Simulation summary

We ran PBEsol on rock-salt ScAs (Fm-3m) (remark: without LO-TO splitting) and found that its highest zone-center phonon frequency is 248 cm⁻¹.
We ran WC on NbTi2C3 (P-3m1) and found that its formation energy is -0.85 eV per atom.
We ran PBEsol on GaAs (-1% equibiaxial strain in (001)) and found that its shear modulus (Hill average) is 43.35 GPa, its Young's modulus (Hill average) is 108.7 GPa, its energy relative to the unstrained cell is 1.920 meV/atom, its Poisson's ratio (Hill average) is 0.254 and its longitudinal speed of sound in a polycrystal is 4.956 km/s. Measurements on unstrained GaAs (F-43m) find a Young's modulus of 117 GPa, a Poisson's ratio of 0.24 and a longitudinal speed of sound of 5.24 km/s. Measurements on unstrained GaAs (zincblende, F-43m) find a shear modulus of 48.8 GPa (isotropic polycrystal average).
We ran PBEsol on TaP (P6_3/mmc) (in the VP lattice) and found that its resistivity at 300 K is 15.5 μΩ cm. Measurements on unstrained TaP (I41md) find a resistivity of 77.98 μΩ cm (single crystal, in the basal plane, 300 K, dc transport in a PPMS).
When A15 Mo3Al (at 6 gigapascals) is calculated with EAM (force field), the volume is 16.0 Å³ per atom.
We ran PBEsol on PtCu3 (Pm-3m) (-1.2% uniaxial strain along [001]) and found that its volume is 12.3 Å³ per atom.
We ran SevenNet-0 (machine-learned potential) on CSi7 (I-42m) and found that its volume is 17.5 Å³ per atom.
We ran r2SCAN on SnSi3 (P3m1) and found that its volume is 23.5 Å³ per atom.
When Sb2AlNAs2 (I-4m2) is calculated with PET-MAD-S 1.6 (machine-learned potential) (remark: doubtful: it relaxed to a cell whose proportions differ from the given one's by over 8%), the formation energy is 0.30 eV per atom.
When InP (uniaxial strain ε = -0.75% along [001]) is calculated with PBEsol (remark: without LO-TO splitting), the highest zone-center phonon frequency is 297 cm⁻¹. Measurements on unstrained InP (zinc blende (B3), F-43m) find a highest zone-centre phonon of 306.9 cm⁻¹ (confocal micro-Raman).
We ran PET-OMat-S (machine-learned potential) on CuS (P6_3/mmc) and found that its lowest optical phonon at the zone centre (negative if imaginary) is 97.43 cm⁻¹.
We ran PBEsol on rock-salt MgSe (Fm-3m) and found that its shear modulus (Hill average) is 44.37 GPa, its Young's modulus (Hill average) is 108.5 GPa, its elastic constant C11 is 127.3 GPa, its elastic constant C12 is 33.97 GPa and its elastic constant C44 is 42.92 GPa.
When PtS (P42/mmc) (-2.25% uniaxial strain along [001], other dimensions held) is calculated with LDA (remark: doubtful), the hole mass (harmonic mean over directions) is 0.294 m_e.
We ran PBEsol on LaB6 (Pm-3m) (+2% uniaxial strain along [001]) and found that its resistivity from phonons at 300 K (in the basal plane) is 7.749 μΩ cm, its resistivity from phonons at 300 K (along c) is 7.817 μΩ cm, its electron-phonon coupling constant λ is 0.229 and its electrons' mean free path at 300 K is 21.61 nm. In experiments on unstrained LaB6 (CaB6 type, Pm-3m), the resistivity is 15 μΩ cm. In experiments on unstrained LaB6 (Pm-3m), the electron–phonon coupling constant is 0.33 (by McMillan's formula, from superconducting transition temperature).
We ran rSCAN on zinc-blende BeSe (-2.25% equibiaxial strain in (001)) and found that its mean electron effective mass is 0.35 electron masses.
We ran r2SCAN on SrGe2 (P6/mmm) and found that its density of states within about 0.2 eV of the Fermi level is 0.424 states/eV per atom, its mean Fermi velocity is 7.358 10⁵ m/s, its Drude plasma energy (mean over directions) is 5.282 eV, its Drude plasma energy (in the basal plane) is 5.974 eV, its Drude plasma energy (along c) is 3.512 eV and its resistivity times mean free path, ρλ (mean over directions) is 14.98 10⁻¹⁶ Ω m².
We ran HSE06 on delafossite LaCuO2 (R-3m) and found that its calculated band gap is 3.95 eV.
When Be8Se5S3 (I-4m2) is calculated with PBEsol, the calculated band gap is 2.31 eV.
We ran PBE+rVV10L on CuAl (Pmmn) and found that its volume is 13.6 Å³ per atom. In the lab, CuAl (C2/m) shows a volume of 14.03 Å³/atom (diffraction).
We ran PBEsol on ZrHf2C3 (Immm) (in the ZrTa2C3 lattice) and found that its density of states within about 0.2 eV of the Fermi level is 0.141 states/eV per atom.
We ran PBEsol on hexagonal ReB2 (P63/mmc) (at 12 GPa) and found that its calculated band gap is 0.00 eV.
We ran rev-vdW-DF2 on LaAgSb2 (P4/nmm) (at 8 gigapascals) and found that its density of states within about 0.2 eV of the Fermi level is 0.305 states/eV per atom.
We ran AM05 on B2 ScRu (Pm-3m) and found that its volume is 15.9 Å³ per atom. As measured, it has a volume of 16.43 Å³/atom (diffraction).
When AlB2-type ScB2 (P6/mmm) (+1.6% biaxial strain in the (10-10) plane) is calculated with r2SCAN, the resistivity at 300 K is 9.7 μΩ cm. Measurements on unstrained ScB2 (P6/mmm) find a resistivity of 15 μΩ cm (295 K).